Crystal, Symmetry, expt., Functional, Remark, Formation energy [eV/atom]
zabuyelite (lithium carbonate), -, "formation enthalpy -1215 kJ/mol (monoclinic, 298 K)", optB88-vdW, -, -2.07
β-Ag₈SnSe₆, -, "formation enthalpy -320.4 kJ/mol (298 K, EMF)", "r2SCAN, corrected for spin-orbit coupling", it relaxed far from the starting structure, -0.21
tetragonal Ru₂Ge₃, -, -, DFT-PBE, -, -0.33
Ti5Si3, P63/mcm, formation enthalpy -138.6 kcal/mol (298 K), PBE+D3, -, -0.84
OsSe2, Pa-3, "formation enthalpy -120.1 kJ/mol, or -0.4149 eV/atom (cubic, 298 K)", MS2, -, -0.17
C15 ScAl₂, -, formation enthalpy -141.6 kJ/mol (reaction calorimetry), "PET-OMat (a learned potential that was trained on PBE), at its own relaxed structure and not DFT's", -, -0.50
A15 V₃Ge, Pm-3n, "formation enthalpy -141.2 kJ/mol (cubic, 298 K)", BEEF-vdW, -, -0.31
HoIr2, Fd-3m, -, OFR2, -, -0.87
rhombohedral antimony telluride, -, "formation enthalpy -56.49 kJ/mol (273 K, metal solution calorimetry)", DFT-PBEsol, -, -0.12
Re2P, Pnma, -, HSEsol, -, -0.44
cesium carbonate (Cs₂CO₃), P2₁/c, formation enthalpy -1119 kJ/mol (298 K), vdW-DF2, -, -1.90
Ba₃P₃O₁₀Cl, Pca2₁, -, revTPSS, -, -2.74
anti-ReO3 copper nitride, -, formation enthalpy 17.7 kcal/mol, r2SCAN+D4, -, 0.25
beryllonite (sodium beryllium phosphate), P2₁/c, -, r2SCANh, -, -2.70
Ba2Cu3O4Cl2, I4/mmm, -, revPBE+D3, -, -1.45
Li₂Pd₃B, P4₃32, -, LAK, -, -0.36
KAg₂SbS₄, I-42m, -, HSE06+D3, -, -0.47
AlSb, F-43m, formation enthalpy -50.2 kJ/mol, "PET-OMATPES (a learned potential that was trained on r2SCAN), at its own relaxed structure and not DFT's", -, -0.26
strontium peroxide (SrO₂), I4/mmm, formation enthalpy -154 kcal/mol (298 K), "PET-OMATPES (a learned potential that was trained on r2SCAN), at its own relaxed structure and not DFT's", -, -2.07
RbY(TeO₃)₂, Pnma, -, DFT-PBEsol, -, -1.92
Na2B8O13, P21/c, formation enthalpy -5902.8 kJ/mol (298 K), DFT-HSE06, -, -2.50
potassium triborate (KB₃O₅), P2₁/c, "K2B6O10 (phase not stated): formation enthalpy -1107.4 kcal/mol (polycrystal, 298 K, solution calorimetry)", LAK, -, -2.56
ErAu, Pm-3m, -, rVV10, -, -0.89
EuIr2Si2, I4/mmm, -, DFT-r2SCAN, -, -1.05
ScCo2, Fd-3m, "formation enthalpy -97.49 kJ/mol (powder, direct synthesis calorimetry)", revTPSS, -, -0.33
FeB-type lanthanum monosilicide, Pnma, formation enthalpy -130 kJ/mol (298 K), DFT-PBE, -, -0.74
cesium tetrachloromercurate (Cs₂HgCl₄), Pnma, -, r2SCAN+D3, -, -1.72
YCd₄O(BO₃)₃, Cm, -, HSE06+D3, -, -2.14
NdAlGe, I4₁md, -, r2SCAN+rVV10, -, -0.80
LaIr₃, R-3m, -, DFT-r2SCAN, -, -0.58
cubic potassium manganese fluoride, -, -, revPBE+D3, -, -2.56
CASN (CaAlSiN₃), Cc, -, r2SCAN+D4, -, -1.58